Young's modulus: calculated and measured

η2-CuAl (C2/m): calculated: DFT (r2SCAN) 196 GPa; DFT-PBEsol 189 GPa; r2SCAN+rVV10 200 GPa | lab: 155 GPa
hexagonal Ti5Si3: calculated: DFT (r2SCAN) 250 GPa; DFT-PBE 230 GPa; DFT (LDA) 252 GPa | lab: 268 GPa (nanoindentation); 235 GPa (polycrystal, nanoindentation at 50 mN)
AlSi2ON3 (P63/m): calculated: DFT (r2SCAN) 257 GPa | lab: 230 GPa (β, ceramic)
B2 TiCo (Pm-3m): calculated: PBE0 267 GPa; DFT-PBEsol 146.1 GPa; DFT (r2SCAN) 226 GPa | lab: 143 GPa
alpha-Bi: calculated: PBE0 41.5 GPa; DFT-PBEsol 38.93 GPa; DFT (LDA) 42.19 GPa | lab: 31.7 GPa (in tension); 31.6 GPa (298 K); 32 GPa (in tension)
V (Im-3m): calculated: DFT-PBEsol 100 GPa; DFT-PBE 100 GPa; DFT (LDA) 76.1 GPa | lab: 130 GPa (bcc); 131 GPa (bcc, average modulus); 128 GPa (293 K)
ThB4 (P4/mbm): calculated: r2SCAN+rVV10 437 GPa; DFT (r2SCAN) 430 GPa | lab: 148 GPa (ThB4 type)
AlB2-type TiB2 (P6/mmm): calculated: DFT-PBE 575.5 GPa; DFT (LDA) 626.6 GPa; hybrid DFT (HSE06) 626 GPa | lab: 551 GPa (hexagonal, ceramic, hot pressed); 529 GPa (ceramic); 550 GPa (ceramic, sintered); 560 GPa (hexagonal)
rock-salt RbI (Fm-3m): calculated: DFT-PBE 12.39 GPa; DFT-PBEsol 13.68 GPa; DFT (r2SCAN) 14.19 GPa | lab: 13.04 GPa (NaCl structure, polycrystal, 298 K, Voigt-Reuss-Hill average of single-crystal constants, from single-crystal elastic constants); 13 GPa (polycrystal, 298 K)
Os (P63/mmc): calculated: PBE0 762 GPa; DFT-PBE 645 GPa; hybrid DFT (HSE06) 749 GPa | lab: 675.2 GPa (single crystal, Hill average of measured single-crystal constants); 620 GPa (hexagonal, 298 K)
beta-AgI: calculated: hybrid DFT (HSE06) 15.9 GPa; DFT-PBEsol 18.03 GPa; DFT (r2SCAN) 14 GPa | lab: 12 GPa (β)
PbF2 (Fm-3m): calculated: hybrid DFT (HSE06) 66.9 GPa; PBE0 67.4 GPa; DFT-PBE 61.44 GPa | lab: 60.6 GPa (β)